Computed values

HfPtSe4 (P2/m) was studied in PBE+D3(BJ), where its mean atomic volume equals 22.4 Å³ per atom. Within PBE+D3(BJ), In5PAs2Sb2 (R3m, #160) (1 GPa) is found to have a mean atomic volume of 30.2 Å³ per atom. NbMo3S8 (P-6m2, #187) (under biaxial strain of -1.5% in the (0001) plane) was studied in GFN1-xTB (tight binding) (remark: doubtful: it relaxed to a cell whose proportions differ from the given one's by over 8%), where its mean atomic volume equals 16.9 Å³ per atom. VSeS (P-6m2, #187) was studied in PBE+D3(BJ), where its mean atomic volume equals 17.9 Å³ per atom. Zr4CN3 (Pm-3m, #221) (7.5 GPa) was studied in PET-OMat-S (machine-learned potential), where its mean atomic volume equals 12.0 Å³ per atom. Within GGA-PBEsol, AuAgGa4 (Pmn21) is found to have a mean atomic volume of 17.6 Å³ per atom. Within PET-OMAD-S (machine-learned potential), Ta4WNbC6 (P3m1, #156) is found to have a mean atomic volume of 10.8 Å³ per atom. Cs2Pb2Br3Cl3 (R-3m) (+1% biaxial strain in the (0001) plane) was studied in GGA-PBEsol, where its mean atomic volume equals 38.0 Å³ per atom. tetragonal barium metatitanate (P4mm, #99) (under uniaxial strain of +0.5% in the [001] direction) was studied in PET-OMAD-S (machine-learned potential), where its mean atomic volume equals 12.8 Å³ per atom. In the lab, unstrained BaTiO3 (P4mm) shows a volume of 12.86 Å³/atom (diffraction). Within rev-vdW-DF2, SnGeS2 (P21/m, #11) is found to have a mean atomic volume of 22.9 Å³ per atom. indium orthophosphate (P3121, #152) was studied in GGA-PBEsol, where its mean atomic volume equals 14.0 Å³ per atom. Measurements on InPO4 (Cmcm) find a volume of 11.75 Å³/atom (diffraction). FePt3Ni2 (Pmmm) was studied in GGA-PBE, where its mean atomic volume equals 13.6 Å³ per atom. Within GGA-PBEsol, ditantalum pentoxide (Pmmn, #59) (under biaxial strain of +1% in the (100) plane) is found to have a mean atomic volume of 14.0 Å³ per atom. In experiments on unstrained Ta2O5 (Pmmm), the volume is 12.73 Å³/atom (diffraction). Ga2AlPAs2 (P3m1, #156) was studied in GGA-PBEsol, where its mean atomic volume equals 21.9 Å³ per atom. MoHfP2 (P-3m1, #164) was studied in MACE-MPA-0 (machine-learned potential), where its mean atomic volume equals 15.7 Å³ per atom. Within GGA-PBEsol, strontium cobalt tungstate (Fm-3m, #225) is found to have a mean atomic volume of 12.1 Å³ per atom. As measured, Sr2CoWO6 (P21/c) has a volume of 12.39 Å³/atom (diffraction). Within rigid-ion Morse (force field), MgZnO2 (Pm, #6) (under biaxial strain of -2% in the (010) plane) is found to have a mean atomic volume of 11.7 Å³ per atom. wurtzite gallium monophosphide (P63mc, #186) was studied in GGA-PBE, where its mean atomic volume equals 21.3 Å³ per atom. Measurements on GaP (F-43m) find a volume of 20.24 Å³/atom (diffraction). Within DFT-LDA, Zn7SeSTe5 (Cm) is found to have a mean atomic volume of 24.9 Å³ per atom. Within vdW-DF-cx, PtGe2Te3 (Immm, #71) is found to have a mean atomic volume of 24.3 Å³ per atom. Within GGA-PBE, KCuHgI4 (P222) is found to have a mean atomic volume of 48.0 Å³ per atom. Within PET-OMat-S (machine-learned potential), FeCdGa4Bi4 (C222, #21) (4.5 GPa) is found to have a mean atomic volume of 23.2 Å³ per atom. Within PBE+D3, germanium carbide (R-3m, #166) is found to have a mean atomic volume of 16.5 Å³ per atom. MnFe2Al (I4/mmm) (+1% biaxial strain in the (100) plane) was studied in GGA-PBEsol, where its mean atomic volume equals 11.1 Å³ per atom. PbZrO2I2 (P4mm) was studied in SevenNet-0+D3(BJ) (machine-learned potential), where its mean atomic volume equals 22.9 Å³ per atom. Ag5Cl4Br (I4/mmm) was studied in GGA-PBEsol, where its mean atomic volume equals 20.8 Å³ per atom. MnGeSe3 (R3, #146) was studied in GGA-PBE (remark: not the ground state), where its mean atomic volume equals 21.7 Å³ per atom. Cd4Zn2SSe5 (P3m1) (-0.5% biaxial strain in the (0001) plane) was studied in Stillinger-Weber (force field), where its mean atomic volume equals 25.3 Å³ per atom. Within SevenNet-l3i5 (machine-learned potential), rock-salt PbTe (Fm-3m) is found to have a mean atomic volume of 35.4 Å³ per atom. In experiments on it, the volume is 33.61 Å³/atom (298 K, diffraction). Within PET-OMat-S (machine-learned potential), zinc selenate (Cmcm, #63) is found to have a mean atomic volume of 12.9 Å³ per atom. Pb4S3Se (R-3m) (at 6 GPa) was studied in PW91, where its mean atomic volume equals 25.6 Å³ per atom. L12 ZrIr3 (Pm-3m, #221) was studied in vdW-DF-cx, where its mean atomic volume equals 15.4 Å³ per atom. When it is measured, the volume is 15.33 Å³/atom (diffraction).